Calculated properties

Formula & Space group & Case & Method & Remark & Result & experiment \\
\hline
Cs2PtAuH6 & Fm-3m & - & revPBE & doubtful: it includes the strain energy of another functional's geometry & ΔH$_f$ -0.1 eV/atom & - \\
In7BP6As2 & Pm & - & RPBE & - & computed smallest valence-to-conduction band gap at the same k-point 0.299 eV & - \\
V$_3$Co$_2$NiSi$_3$ & P3m1, No. 156 & - & MACE-MPA-0 (machine-learned potential) & - & bulk modulus B 140 GPa & - \\
TaSbO$_5$ & Amm2, No. 38 & - & GGA-PBEsol & - & electron effective mass m* 0.47 m0 & - \\
MnCo$_2$Ni & Pmma, No. 51 & - & PET-OMat-S (machine-learned potential) & - & G$_{Hill}$ 92.50 GPa; VRH-averaged elastic modulus E 209.5 GPa & - \\
Ni$_3$Au$_2$Cd$_3$ & Pmmm, No. 47 & +1.6% (001) biaxial strain, out-of-plane dimension fixed & GGA-PBE & - & wavenumber of the lowest-lying optical phonon at the Brillouin zone centre (negative if imaginary) 50.78 cm^-1 & - \\
CaMg$_4$Nd & F-43m, No. 216 & - & r²SCAN & not the ground state & ΔH$_f$ -0.1 eV/atom & - \\
NaMn$_4$O$_8$ & R-3m, No. 166 & - & GGA-PBEsol & - & maximum atom-resolved spin moment 2.608 Bohr magnetons & - \\
SiGe & P3m1, No. 156 & uniaxially strained by -1% along [0001] & PET-OMAD-S (machine-learned potential) & - & wavenumber of the lowest-lying optical phonon at the Brillouin zone centre (negative if imaginary) 58.68 cm^-1 & - \\
SiSn & Fm-3m, No. 225 & - & GGA-PBEsol & - & atomic volume 22 Å3/atom & - \\
VNbC$_2$ & P4/mmm, No. 123 & - & GGA-PBEsol & - & DOS within ~0.2 eV of E$_F$ 0.522 states/eV per atom; ⟨v$_F$⟩ 5.042 10⁵ m/s & - \\
MnFePtNi5 & P4/mmm & - & GGA-PBEsol & - & magnetic moment 1.2 μB/atom & - \\
alpha-CaF$_2$ & - & -1% (111) biaxial strain & PET-MAD-S 1.6 (machine-learned potential) & - & strain energy 1.005 meV per atom; mean in-plane normal stress in the tension-positive convention -1.261 GPa & - \\
CdZn$_4$Se$_5$ & I-4m2, No. 119 & -3% (100) biaxial strain & PBE+D3 & - & computed smallest valence-to-conduction band gap at the same k-point 0.983 eV & Cd0.2Zn0.8Se (alloy, zincblende, F-43m): band gap 2.37 eV (film, 300 K, spectroscopic ellipsometry) \\
wurtzite AlP & - & - & GGA-PBEsol & - & directionally averaged hole effective mass (harmonic mean) 0.428 m0 & - \\
KCaCO$_3$F & P-6m2, No. 187 & -3.6% (0001) biaxial strain & GGA-PBEsol & - & wavenumber of the lowest-lying optical phonon at the Brillouin zone centre (negative if imaginary) 113.9 cm^-1; one-third of the trace of the high-frequency dielectric tensor 2.510; direction-averaged n(0) 1.584; linear birefringence (e-ray index minus o-ray index) -0.135 & - \\